Task: estimate the r²SCAN+U result for Sr$_2$Pb$_2$CuFeO$_6$ [Pmc2$_1$, #26].
Answer: compression modulus 76 GPa

Task: estimate the r²SCAN result for Pd$_2$SnAs [P2$_1$/c, #14].
Answer: compression modulus 114 GPa

Task: estimate the r²SCAN+rVV10 result for Ca$_4$N$_2$HI [R$\bar{3}$m, #166].
Answer: compression modulus 56 GPa

Task: estimate the LDA result for argutite (GeO$_2$).
Answer: compression modulus 252 GPa
Experimentally, it has a bulk modulus of 258 GPa (rutile, K' fixed at 7).

Q: What does r²SCAN give for Ni$_2$SiO$_4$ spinel?
A: The compression modulus is 227 GPa.
Measurements on it find a bulk modulus of 223 GPa (powder X-ray diffraction under hydrostatic pressure).

Task: estimate the r²SCAN+U result for Mg$_{14}$ZnFeSi$_8$O$_{32}$ [P$\bar{1}$, #2].
Answer: compression modulus 133 GPa

Q: What does r²SCAN give for Fe$_3$Co$_4$Ge [P4/mmm, #123]?
A: The compression modulus is 200 GPa.

Q: What does GGA-PBEsol give for BaLa$_5$Te$_8$ [I$\bar{4}$, #82]?
A: The compression modulus is 54 GPa.

Q: What does r²SCAN+rVV10 give for LiAlGeTe$_4$ [I$\bar{4}$, #82]?
A: The compression modulus is 26 GPa.

Task: estimate the r²SCAN+rVV10 result for orthorhombic Bi2Se3 [Pnma].
Answer: compression modulus 31 GPa
In experiments on Bi2Se3 (rhombohedral tetradymite, R-3m), the bulk modulus is 53 GPa (300 K, high-pressure powder XRD).

Task: estimate the r²SCAN+rVV10 result for Sc$_4$Ir$_7$Ga$_6$ [Im$\bar{3}$m, #229].
Answer: compression modulus 186 GPa

Q: What does r²SCAN give for Sr$_2$MgGa$_3$ [Cm, #8]?
A: The compression modulus is 41 GPa.

Q: What does r²SCAN give for TmFeAl [Amm2, #38]?
A: The compression modulus is 90 GPa.

Q: What does r²SCAN+rVV10 give for LiPrP [P4/nmm, #129]?
A: The compression modulus is 68 GPa.

Task: estimate the r²SCAN+rVV10 result for BaCu2Ga [R-3m].
Answer: compression modulus 58 GPa

Q: What does r²SCAN give for Pd$_{23}$SnSb$_{12}$Te$_{12}$ [R3, #146]?
A: The compression modulus is 104 GPa.